According to GFN1-xTB (tight binding), GaB5N5P (P3m1) has a calculated energy gap of 0.00 eV.
According to PBE, TiNbRu2 (Fm-3m) (at p = 15 GPa) has a V/N of 14.4 Å3/atom.
At the PET-MAD-S 1.6 (machine-learned potential) level, LuTaO4 (P-4m2) shows a V/N of 11.0 Å3/atom. Measurements on LuTaO4 (P2/c) find a volume of 11.92 Å³/atom (diffraction).
According to PBEsol, Ba3IrMn2O9 (R3m) (-1.5% biaxial strain parallel to (0001)) has a magnetic moment of 0.07 μB per atom.